Simulation summary

We ran DFT (PBEsol) on BaLaAuGa in F-43m and found that its density of states within about 0.2 eV of the Fermi level is 0.712 states/eV per atom, its mean Fermi velocity is 4.964 10⁵ m/s, its shear modulus (Hill average) is 17.71 GPa, its Young's modulus (Hill average) is 47.38 GPa, its elastic constant C11 is 66.44 GPa and its elastic constant C12 is 39.63 GPa. When NbRu2Ga in Fm-3m (on the lattice of VRu2Ga) is calculated with TM, the calculated band gap is 0.00 eV. When TaIrRhIn in I-4m2 (constrained to the ZrIrRhIn lattice) is calculated with WC, the density of states within about 0.2 eV of the Fermi level is 0.909 states/eV per atom and the mean Fermi velocity is 2.301 10⁵ m/s. When CdHg3Se4 in Pm-3m is calculated with HSE03, the calculated band gap is 0.00 eV. We ran r²SCAN+D3(BJ) on CuAgHgI4 in I-4 and found that its formation energy is -0.48 eV/atom. We ran DFT (PBEsol) on CaTe in P6_3/mmc and found that its calculated smallest direct gap is 1.783 eV. When Mn8FeCoGa2 in P-1 is calculated with DFT (PBEsol) (remark: doubtful), the magnetic moment is 0.44 μB/atom. When GaAlB2P4 in Pm is calculated with DFT (PBEsol) (remark: doubtful), the electron effective mass is 0.33 m_e. When Ca2Nb2O7 in C2/m is calculated with SevenNet-0 (machine-learned potential), the volume is 16.7 Å³/atom. As measured, Ca2Nb2O7 (Pna21) has a volume of 12.73 Å³/atom (293 K, diffraction). We ran r2SCAN meta-GGA on wurtzite GaAs (ε_biax = -3% in the (11-20) plane) (remark: without LO-TO splitting) and found that its highest zone-center phonon is 283 cm-1. In experiments on GaAs (P63mc), the highest zone-centre phonon is 267 cm⁻¹ (nanostructure, Raman scattering at room temperature). When CaSrAgGa in F-43m is calculated with r2SCAN meta-GGA, the formation energy is -0.32 eV/atom. We ran HSE06+D3(BJ) on NbSe2Cl2 in C2/m and found that its calculated smallest direct gap is 1.456 eV. When CuAu-ordered AlGaN2 is calculated with HSE06 hybrid DFT (remark: doubtful: it includes the strain energy of another functional's geometry), the energy of mixing from AlN and GaN in the F-43m structure is 0.970 meV/atom. When AlBN2 in P3m1 (+0.5% biaxial strain in the (0001) plane) is calculated with HSE06 hybrid DFT, the calculated band gap is 5.71 eV. When ZrCuSn in P6_3mc (ε_biax = +1.5% in the (0001) plane) is calculated with DFT-LDA, the energy relative to the unstrained cell is 5.695 meV/atom and the mean in-plane stress, positive in tension is 3.549 GPa. We ran rev-vdW-DF2 on Rb3TlCl4 in I4/mmm (ε_biax = -3% in the (100) plane) and found that its energy relative to the unstrained cell is 11.06 meV/atom and its mean in-plane stress, positive in tension is -1.836 GPa.